Computed values

| Compound | Space group | System | Functional | Remark | Computed energy gap [eV] | observed |
|---|---|---|---|---|---|---|
| ordered Ga0.5Al0.5N | No. 31 | (100) slab, film thickness 9.4 Å | HSE06@PBE | - | 3.75 | - |
| ordered AgI0.5Br0.5 | No. 129 | (100) slab, film thickness 8.6 Å | HSE06@PBE | - | 2.43 | - |
| ordered GaSb0.25P0.75 | No. 215 | - | PBE0 | - | 1.86 | - |
| BiSbI6 | No. 146 | - | HSE06@PBE | - | 2.74 | - |
| CdIn2 | - | (001) surface slab, around 8 Å thick, {111} surface in the parent cubic setting, substitutional Al on the outermost In sites | DFT (PBE) | - | 0.00 | - |
| ordered Hf0.5Zr0.5S2 | No. 12 | isolated sheet, 2 layers thick | HSE06@PBE | - | 2.15 | - |
| ilmenite-type MgSiO3 | - | (0001) slab, film thickness 18.3 Å | RPBE+D3 | - | 3.74 | bulk MgSiO3 (enstatite, Pbca): band gap = 8.8 eV (300 K, normal-incidence specular reflectance) |
| Li3NbTe2S2 | No. 35 | - | HSE06@PBE | - | 2.74 | - |
| SnSSe | No. 156 | isolated sheet, 2 layers thick | revPBE+D3(BJ) | - | 0.91 | SnSSe (alloy, P-3m1): band gap = 1.59 eV (nanostructure, diffuse reflectance) |
| MgGdGa | No. 189 | (10-10) slab, film thickness 18.8 Å | r2SCAN meta-GGA | - | 0.00 | - |
| Cs2Na2SiO4 | No. 2 | - | HSE06 hybrid DFT | - | 4.40 | - |
| beta-Ge3N4 | - | (0001) slab, film thickness 6.2 Å | HSE06@PBE | - | 2.19 | - |
| CoAlO3 | R-3 | (10-11) surface, 7.9 Å film | DFT-LDA | doubtful: the gap is so narrow that the bands may be crossed or inverted | 0.03 | - |
| ordered Mg0.5Cd0.5Se | No. 156 | (11-20) slab, film thickness 8.6 Å | HSEsol | - | 2.90 | - |
| Pb5CdTe6 | No. 12 | - | HSE06 hybrid DFT | - | 0.83 | - |
| NaNbCl6 | No. 14 | - | PBE+D3(BJ) | - | 2.26 | - |